First-principles data

formula & symmetry & system & experimental value & functional & result \\
\hline
Ta5AgIn4 & P4/mmm & at 16 GPa & - & DFT (r2SCAN) & cell parameter a 2.845 Å; lattice parameter c 21.48 Å; mass density 14.06 g/cm3; average nearest-neighbor distance ⟨d$_{NN}$⟩ 2.845 Å; shortest bond length from Ag to its first coordination sphere 2.845 Å; maximum first-shell bond length around silver 2.851 Å \\
NbW$_{2}$S$_{5}$Te & Cm & -0.5% biaxial strain in the (010) plane & - & r2SCAN+D3(BJ) & cell parameter a 12.66 Å; unit-cell edge length b 3.301 Å; lattice parameter c 9.919 Å; mass density 7.067 g/cm3; average nearest-neighbor distance ⟨d$_{NN}$⟩ 2.442 Å; shortest bond length from W to its first coordination sphere 2.383 Å \\
Zn$_{4}$Cu$_{3}$ & I4/mmm & - & - & DFT (r2SCAN) & cell parameter a 2.976 Å; lattice parameter c 20.09 Å; mass density 8.436 g/cm3; average nearest-neighbor distance ⟨d$_{NN}$⟩ 2.516 Å; shortest bond length from Cu to its first coordination sphere 2.502 Å; maximum first-shell bond length around copper 2.976 Å \\
Pd4AuIn & C2/m & -1.6% biaxial strain in the (001) plane & - & DFT (r2SCAN) & cell parameter a 8.788 Å; unit-cell edge length b 3.887 Å; lattice parameter c 5.870 Å; mass density 12.79 g/cm3; average nearest-neighbor distance ⟨d$_{NN}$⟩ 2.778 Å; shortest bond length from In to its first coordination sphere 2.770 Å \\
VNO$_{2}$F$_{6}$ & Cmmm & - & - & HSE06+D3 & cell parameter a 7.081 Å; unit-cell edge length b 6.736 Å; lattice parameter c 5.464 Å; mass density 2.688 g/cm3; average nearest-neighbor distance ⟨d$_{NN}$⟩ 1.578 Å \\
Bi$_{2}$InO$_{4}$F & C2/m & -1.6% biaxial strain in the (001) plane & - & DFT (r2SCAN) & cell parameter a 10.47 Å; unit-cell edge length b 3.371 Å; lattice parameter c 6.838 Å; mass density 9.263 g/cm3; average nearest-neighbor distance ⟨d$_{NN}$⟩ 2.263 Å; shortest bond length from O to its first coordination sphere 2.207 Å \\
SiH$_{3}$Cl & Cmc2$_{1}$ & - & - & HSE06+D3 & cell parameter a 7.132 Å; unit-cell edge length b 5.632 Å; lattice parameter c 8.449 Å; mass density 1.303 g/cm3; average nearest-neighbor distance ⟨d$_{NN}$⟩ 1.594 Å \\
Ag$_{2}$AlFeCl$_{6}$I$_{2}$ & P1 & spins ferromagnetic & - & DFT (r2SCAN) & cell parameter a 5.845 Å; unit-cell edge length b 6.022 Å; lattice parameter c 21.73 Å; mass density 3.344 g/cm3; average nearest-neighbor distance ⟨d$_{NN}$⟩ 2.308 Å \\
Zr8C4O & P-4m2 & +1.5% biaxial strain in the (001) plane & - & DFT (r2SCAN) & cell parameter a 4.706 Å; lattice parameter c 9.491 Å; mass density 6.272 g/cm3; average nearest-neighbor distance ⟨d$_{NN}$⟩ 2.268 Å; shortest bond length from C to its first coordination sphere 2.192 Å; maximum first-shell bond length around carbon 2.357 Å \\
C$_{8}$H$_{16}$N$_{2}$O$_{8}$S$_{2}$ & P$\bar{1}$ & - & a = 5.275, b = 6.651, c = 10.44 Å (single crystal, 295 K, single-crystal X-ray diffraction, on the paper's own axes) & HSE06+D3 & cell parameter a 5.251 Å; unit-cell edge length b 6.546 Å; lattice parameter c 10.42 Å; mass density 1.690 g/cm3; average nearest-neighbor distance ⟨d$_{NN}$⟩ 1.142 Å; shortest bond length from S to its first coordination sphere 1.339 Å \\
GeSiO$_{4}$ & P$\bar{4}$2$_{1}$m & - & - & DFT (PBEsol) & cell parameter a 4.305 Å; lattice parameter c 5.581 Å; mass density 5.289 g/cm3; average nearest-neighbor distance ⟨d$_{NN}$⟩ 1.795 Å; shortest bond length from O to its first coordination sphere 1.779 Å; maximum first-shell bond length around oxygen 1.891 Å \\
Ca$_{8}$Ni$_{3}$Pt & Pm & -0.8% uniaxial strain along [001] & - & DFT (r2SCAN) & cell parameter a 5.977 Å; unit-cell edge length b 4.053 Å; lattice parameter c 14.46 Å; mass density 3.280 g/cm3; average nearest-neighbor distance ⟨d$_{NN}$⟩ 2.746 Å; shortest bond length from Ni to its first coordination sphere 2.348 Å \\